DFT results

compound, symmetry, system, experiment, functional, atomic volume [Å³ per atom]
AlNi4Ti2Zn, P-3m1, under uniaxial strain of -3.6% in the [1-100] direction, -, BEEF-vdW, 13.4
Se3V2, R-3, -, -, PET-OMat-S (machine-learned potential), 19.1
Ni6SiTa, P4/mmm, -, -, DFT-PBEsol, 11.2
Si, C2/m, +1.2% biaxial strain in the (010) plane, unstrained Si (Fd-3m): volume = 20.02 Å³/atom (diffraction), GFN1-xTB (tight binding), 23.3
PbSe, Pm-3m, at 6 GPa, "PbSe (Fm-3m) at ambient pressure: volume = 28.45 Å³/atom (120 K, diffraction)", GFN1-xTB (tight binding), 21.7
MgPbSe2, P4/mmm, -, -, SevenNet-0 (machine-learned potential), 26.0
stibnite S3Sb2, -, under uniaxial strain of -1.5% in the [001] direction, unstrained S3Sb2 (Pnma): volume = 24.37 Å³/atom (diffraction), r2SCAN+D3(BJ), 24.3
BaPb2Nb2O8, R3m, -, -, hybrid DFT (HSE06), 17.3
AuSnSr2, Amm2, -, -, HSEsol, 32.2
cubic antiperovskite Ca3GeO, Pm-3m, -, volume = 21.14 Å³/atom (diffraction), hybrid DFT (HSE06), 21.1
KMg4PAs2, P4/mmm, at 2 GPa, -, hybrid DFT (HSE06), 23.3
Hf2O8TiZr, Pm, under uniaxial strain of +1% in the [001] direction, -, PET-MAD-S 1.6 (machine-learned potential), 19.8
AgCu6In, P-6m2, -, -, DFT (r2SCAN), 13.4
CsInI3, R-3, -1.5% biaxial strain in the (0001) plane, -, DFT-PBEsol, 43.0
Cu2O, Fm-3m, -, Cu2O (Pn-3m): volume = 12.96 Å³/atom (diffraction), DFT (LDA), 10.6
GaLiSe4Zn2, Amm2, -, -, MACE-MPA-0 (machine-learned potential), 24.1